DFT results

Task: estimate the HSE06@PBE result for cubic aluminum arsenide (+1.6% [001] uniaxial strain).
Answer: calculated smallest direct gap 2.684 eV
In experiments on unstrained AlAs (zincblende, F-43m), the smallest direct gap is 2.95 eV (300 K).

Q: What does PBE give for antifluorite lithium oxide (under biaxial strain of -3% in the (001) plane, other dimensions fixed)?
A: The calculated smallest direct gap is 5.910 eV.

Task: estimate the GW (G0W0@PBE) result for LiF in Fm-3m (at 10 GPa).
Answer: calculated smallest direct gap 14.73 eV
When LiF (NaCl structure, Fm-3m) at ambient pressure is measured, the band gap is 13.6 eV.

Task: estimate the LDA result for zinc blende cadmium telluride in F$\bar{4}$3m, cubic (at 8 GPa).
Answer: calculated smallest direct gap 1.036 eV
Measurements on CdTe (F-43m) at ambient pressure find a band gap of 1.51 eV (single crystal, 300 K, optical absorption).

Q: What does PBEsol+U give for CsZnCl₃ in Pm-3m, No. 221?
A: The calculated smallest direct gap is 1.708 eV.

Task: estimate the PBE0@PBE result for AlB$_{3}$N$_{4}$ in P$\bar{4}$m2, tetragonal ((100) in-plane biaxial strain of -2.25%).
Answer: calculated smallest direct gap 5.208 eV

Task: estimate the PBEsol result for beta-cristobalite silica in I$\bar{4}$2d, tetragonal.
Answer: calculated smallest direct gap 5.776 eV
In the lab, SiO2 (P42/mnm) shows an optical gap of 8.75 eV (single crystal, 290 K, optical absorption threshold).

Task: estimate the HSE06@PBE result for wurtzite silicon carbide ((10$\bar{1}$0) in-plane biaxial strain of -0.75%).
Answer: calculated smallest direct gap 5.037 eV
When unstrained SiC (3C, F-43m) is measured, the smallest direct gap is 6.0 eV (298 K).

Q: What does LDA give for GeSi in P$\bar{6}$m2, hexagonal ((0001) in-plane biaxial strain of +2.4%)?
A: The calculated smallest direct gap is 0.286 eV.

Task: estimate the HSE06@PBE result for wurtzite CdSe in P63mc (at 1 GPa).
Answer: calculated smallest direct gap 1.481 eV
In experiments on CdSe (P63mc) at ambient pressure, the band gap is 1.74 eV (300 K).

Q: What does HSE06@PBE give for zinc blende ZnS in F$\bar{4}$3m, cubic (at 2.5 GPa)?
A: The calculated smallest direct gap is 3.576 eV.
In the lab, ZnS (β, F-43m) at ambient pressure shows a band gap of 3.6 eV (0 K).

Q: What does LDA give for c-boron nitride ((001) in-plane biaxial strain of -2%)?
A: The calculated smallest direct gap is 8.699 eV.
As measured, BN (hexagonal (layered), P63/mmc) has a smallest direct gap of 6.42 eV (film, 300 K, photocurrent excitation spectroscopy).

Task: estimate the r2SCAN result for B1 rubidium chloride.
Answer: calculated smallest direct gap 5.565 eV
In experiments on it, the band gap is 8.5 eV (rock salt, mostly low-temperature values).

Q: What does r2SCAN give for thallium tantalum selenide in I$\bar{4}$3m, cubic (in the Tl$_{3}$TaS$_{4}$ lattice)?
A: The calculated smallest direct gap is 2.271 eV.

Task: estimate the PBE result for α-N$_{2}$SZr$_{2}$.
Answer: calculated smallest direct gap 1.621 eV

Task: estimate the HSE06@PBE result for rutile germanium dioxide in P4$_{2}$/mnm, tetragonal (at 12 GPa).
Answer: calculated smallest direct gap 4.071 eV
As measured, GeO2 (rutile, P42/mnm) at ambient pressure has a band gap of 4.68 eV.

Q: What does HSE06@PBE give for Cd2MgS3 in I-4m2?
A: The calculated smallest direct gap is 2.693 eV.

Task: estimate the GW (G0W0@PBE) result for B1 rubidium fluoride.
Answer: calculated smallest direct gap 9.115 eV
When RbF (Fm-3m) is measured, the band gap is 10.3 eV (NaCl structure).

Task: estimate the PBE result for AlInN$_{2}$ in R$\bar{3}$m, rhombohedral (under biaxial strain of +2% in the (0001) plane, other dimensions fixed).
Answer: calculated smallest direct gap 1.651 eV
Experimentally, Al0.5In0.5N (alloy, wurtzite, P63mc) has an optical gap of 2.56 eV (film, sputtered on sapphire, degenerate n-type 10^20-10^21 cm-3, Burstein-Moss shifted).

Task: estimate the rSCAN result for hexagonal lanthanum oxysulfide.
Answer: calculated smallest direct gap 3.568 eV

Q: What does GW (G0W0@PBEsol) give for cubic strontium chloride?
A: The calculated smallest direct gap is 7.976 eV.
In experiments on it, the band gap is 7.5 eV (Cl K and L2).

Task: estimate the B3LYP result for AgScSe$_{2}$ in P$\bar{3}$m1, trigonal ((0001) in-plane biaxial strain of +0.75%).
Answer: calculated smallest direct gap 2.253 eV

Task: estimate the GW (G0W0@PBEsol) result for SeTeZn$_{2}$ in P$\bar{4}$m2, tetragonal.
Answer: calculated smallest direct gap 1.754 eV
Measurements on ZnSe0.5Te0.5 (alloy, F-43m) find a band gap of 2.3 eV.

Task: estimate the GW (G0W0@PBEsol) result for rock salt strontium selenide in Fm$\bar{3}$m, cubic (-0.75% [001] uniaxial strain).
Answer: calculated smallest direct gap 4.037 eV
In the lab, unstrained SrSe (NaCl type, Fm-3m) shows a smallest direct gap of 4.47 eV (single crystal, 2 K, direct gap at X point).

Q: What does HSE06 give for zinc blende gallium phosphide?
A: The calculated smallest direct gap is 2.887 eV.
Experimentally, it has a smallest direct gap of 2.78 eV (298 K, at zone centre).

Q: What does rSCAN give for AlIn$_{3}$P$_{4}$ in P3m1, trigonal?
A: The calculated smallest direct gap is 1.583 eV.
In the lab, AlIn3P4 (alloy, P63mc) shows a band gap of 2.05 eV (nanostructure, 300 K, cathodoluminescence).

Task: estimate the r2SCAN result for rhombohedral sodium azide (at 1.5 GPa).
Answer: calculated smallest direct gap 4.816 eV

Task: estimate the GLLB-SC result for antifluorite Na2S in Fm-3m.
Answer: calculated smallest direct gap 5.701 eV

Task: estimate the PBE result for GaN$_{2}$Sc in R3m, rhombohedral.
Answer: calculated smallest direct gap 2.152 eV

Q: What does HSE06@PBE give for rock salt calcium sulfide in Fm$\bar{3}$m, cubic (at 1 GPa)?
A: The calculated smallest direct gap is 4.379 eV.
Measurements on CaS (Fm-3m) at ambient pressure find a smallest direct gap of 5.3 eV.

Task: estimate the LDA result for rock salt magnesium sulfide in Fm$\bar{3}$m, cubic (at 10 GPa).
Answer: calculated smallest direct gap 4.467 eV

Task: estimate the RPBE+D3 result for zinc blende beryllium telluride (+2% [111] uniaxial strain).
Answer: calculated smallest direct gap 3.692 eV
In experiments on unstrained BeTe (F-43m), the smallest direct gap is 4.1 eV (298 K).